Simulation summary

compound	symmetry	system	method	remark	result	measured
AuCoCuSn₃	P3̄m1	-	DFT-r2SCAN	-	average DOS within approximately ±0.4 eV of the Fermi level 0.478 states/eV per atom	-
NbSe₅Te₃W₃	P1	S-on-Se substitution (site 5 of 5), 1/10 substitution	rMS-RPBEl	-	average DOS within approximately ±0.4 eV of the Fermi level 0.408 states/eV per atom	-
AlC₂PV₄	P6̄m2	-	DFT-PBEsol	-	second-order elastic constant C33 360.1 GPa; second-order elastic constant C44 186.0 GPa; VRH Poisson's ratio 0.206; polycrystalline longitudinal elastic wave velocity vl 8.769 km s⁻¹; isotropic aggregate VS 5.337 km s⁻¹; Debye temperature from elastic wave velocities 783.4 K	-
FeGa₁₂Mn	Amm2	neutral Ga monovacancy (next to 1 Fe, 9 Ga and 1 Mn), 28 atoms per supercell	OFR2	doubtful: a label or description may not fit the structure that was computed	average DOS within approximately ±0.4 eV of the Fermi level 0.371 states/eV per atom	-
Mg2Cd3Se2Te3	Cm	-	DFT-PBEsol	-	bulk elastic modulus 42 GPa	-
CuF₆Sr₂	Cmce	Au-on-Cu substitution, 1/4 substitution	DD-RSH-CAM	doubtful	computed largest gap near EF 7.469 eV	-
AlBaHSn	P3m1	neutral Ba monovacancy, 36 atoms per supercell	DFT-PBEsol	doubtful: the moment doesn't fit the electron count, so bands are partly filled on this k-mesh	net spin magnetisation per cell 1.25 μB; largest atomic spin magnetic moment 0.089 μB	-
Hg₅Te₆Zn	P3m1	neutral Hg monovacancy (site 5 of 5), 48-site supercell, all Δμ = 0 relative to the elemental phases	r2SCAN+D4	doubtful: it includes the strain energy of another functional's geometry	formation energy 1.65 eV	-
GaMg₁₄Mn	P6̄m2	neutral Mn on the Mg site (next to 2 Ga and 10 Mg), 48-site supercell, all Δμ = 0 relative to the elemental phases	DFT (LDA)	doubtful: it includes the strain energy of another functional's geometry	formation energy 1.65 eV	-
gamma-CMo	P6̄m2	Mg-on-Mo substitution, 1/18 substitution	SCAN+rVV10	-	average DOS within approximately ±0.4 eV of the Fermi level 0.303 states/eV per atom	-
Ta3Ru4Al	R-3m	-	DFT-r2SCAN	-	average DOS within approximately ±0.2 eV of the Fermi level 0.755 states/eV per atom	-
BiNaO₆Ti₂	P4mm	neutral Na monovacancy, 40-site supercell, all Δμ = 0 relative to the elemental phases	r2SCAN+D3(BJ)-ATM	doubtful	formation energy 5.00 eV	-
Al₅Ru₈Ti₃	I4mm	-	DFT-r2SCAN	-	length of lattice vector a 4.264 Å; lattice parameter c 24.10 Å	-
ordered Sn₀.₂₅Ge₀.₇₅O₂	C2	Sb-on-Ge substitution (site 2 of 2), 1/6 substitution	r2SCAN0	-	computed HOMO-LUMO gap 2.581 eV; net spin magnetisation per cell 1 μB; largest atomic spin magnetic moment 0.251 μB	-
In₃SbTe₂	P3̄m1	Se-on-Te substitution, 1/8 substitution	MS-B86bl	doubtful: it includes the strain energy of another functional's geometry	energy of substitution -0.06 eV	-
Y3AlN	Cmcm	neutral Y vacancy (15-fold site), 30-atom cell	MS-PBEl	-	average DOS within approximately ±0.4 eV of the Fermi level 0.651 states/eV per atom	-
CuO₈W₂Y	P2/c	Ti-on-Y substitution, 1/4 substitution	r2SCAN+D3(BJ)-ATM	-	computed largest gap near EF 0.550 eV; computed HOMO-LUMO gap 0.550 eV	-
AuInMg(110) surface	F4̄3m	6.8 Å thick layer	DFT-HSE06	-	average DOS within approximately ±0.2 eV of the Fermi level 0.490 states/eV per atom	-
YAl	-	(001) film, about 11 Å thick, with Si for the outermost Al	DFT-HSE06	-	computed band gap Eg 0.00 eV	-
Ag7Cu	Cmmm	(100) surface, 7.8 Å film	optPBE-vdW	-	computed band gap Eg 0.00 eV	-
CuGaHfPd(110) surface	F4̄3m	4.4 Å thick layer	DFT-HSE06	doubtful: it includes the strain energy of another functional's geometry	specific surface energy 1.57 J m-2	-
WAlN2	P3m1	neutral N interstitial, 32-atom cell, from the pure elements	optB86b-vdW	doubtful: it includes the strain energy of another functional's geometry	formation energy 1.43 eV	-
Ca₂H₄Pd	I4/mmm	-	DFT-PBEsol	-	ΔHf -0.60 eV per atom	-
As₆Ga₆InSb	Cm	neutral As on the Ga site (site 6 of 6), 42-site supercell, all Δμ = 0 relative to the elemental phases	DFT-r2SCAN	-	formation energy 2.10 eV	-
TiSn3S2Se6	P3m1	Sc substituting for Ti, 1 in 4	HSE06+D3(BJ)	-	computed largest gap near EF 0.721 eV; computed HOMO-LUMO gap 0.000 eV	-
Cu₄S₄Zr(001) surface	I4̄2m	10.7 Å thick layer	DFT-r2SCAN	-	CBM depth below vacuum 4.63 eV	-
Ca3W2N6	I4/mmm	(101) surface, 11.4 Å film	MACE-MPA-0 (machine-learned potential)	-	specific surface energy 1.01 J m-2	-
Ag₃Cu(112̄0) surface	R3̄m	12.7 Å thick layer	DFT-HSE06	doubtful: it includes the strain energy of another functional's geometry	specific surface energy 0.91 J m-2	-
Au₄Y(001) surface	C2/m	9.4 Å thick layer	rMS-RPBEl	doubtful: it includes the strain energy of another functional's geometry	specific surface energy 1.04 J m-2	-
KLaS₂	R3̄m	-	DFT-HSE06	-	computed largest gap near EF 3.525 eV; computed HOMO-LUMO gap 3.525 eV	KLaS2 (R-3m): band gap = 3.82 eV (doped, band edge in photoluminescence excitation)
HfS₂SnTe₂	Imma	-	DFT-PBEsol	-	length of lattice vector a 7.734 Å; cell length b 7.755 Å; lattice parameter c 10.64 Å	-
BaLa₂Pt(112̄0) surface	R3̄m	8.4 Å thick layer	HISS	-	average DOS within approximately ±0.2 eV of the Fermi level 1.291 states/eV per atom	-